Crystal & Symmetry & Method & V/N [A^3/atom] & measured \\
\hline
Ba2Sb & Cmcm & r2SCAN+rVV10 & 44.6 & - \\
CdPbRb$_2$F$_6$ & Fm$\bar{3}$m & r2SCAN & 19.5 & - \\
C$_3$H$_{10}$NO$_5$P & P2$_1$/c & r2SCAN+rVV10 & 9.1 & volume 9.46 Å³/atom (293 K, diffraction) \\
Ba3BPS7 & Pnma & r2SCAN+rVV10 & 25.6 & volume 25.57 Å³/atom (298 K, diffraction) \\
AmCu$_3$Ba$_2$O$_6$ & P4/mmm & r2SCAN & 14.9 & - \\
ZnPtZr$_2$ & P4/mmm & r2SCAN & 18.4 & - \\
Pd$_6$La$_2$Ge$_3$ & P$\bar{6}$2m & r2SCAN & 19.4 & - \\
SnGa$_{10}$Zn$_2$ & Fmmm & r2SCAN & 18.7 & - \\
Sn$_6$Mg$_5$Y$_4$ & Cmc2$_1$ & r2SCAN & 26.3 & - \\
NaClF6 & C2/m & r2SCAN+rVV10 & 12.6 & - \\
Zn$_2$Rh$_7$Ca$_3$ & R$\bar{3}$m & r2SCAN & 17.1 & - \\
RbCm(SO$_4$)$_2$ & P2/c & r2SCAN & 15.2 & - \\
Pd12Cu3Ga & P4/mmm & r2SCAN & 14.3 & - \\
GaPdIrHf & F$\bar{4}$3m & r2SCAN & 15.9 & - \\
LaGaBi2 & P4/mmm & r2SCAN+rVV10 & 28.1 & LaGaBi2 (P6/mmm): volume 29.10 Å³/atom (295 K, diffraction) \\
SnPt$_4$La$_2$Sb$_3$ & P$\bar{4}$m2 & r2SCAN & 22.9 & - \\
Pt$_3$Ni$_2$La & P6/mmm & r2SCAN & 16.8 & - \\
Pd$_6$Y$_2$As$_3$ & P$\bar{6}$2m & r2SCAN & 18.3 & - \\
Tl2SrCrCl6 & P-1 & r2SCAN+U+rVV10 & 28.1 & - \\
CeNiAl4 & Cmcm & r2SCAN & 17.7 & volume 18.17 Å³/atom (diffraction) \\
IrCdSr$_2$O$_6$ & P2$_1$/c & r2SCAN & 13.6 & - \\
Ni8In2P & P4/mmm & r2SCAN & 12.3 & - \\
GaPt$_3$La$_2$Si$_4$ & P$\bar{4}$m2 & r2SCAN & 18.4 & - \\
NaAg4F5 & I4/m & r2SCAN & 13.7 & - \\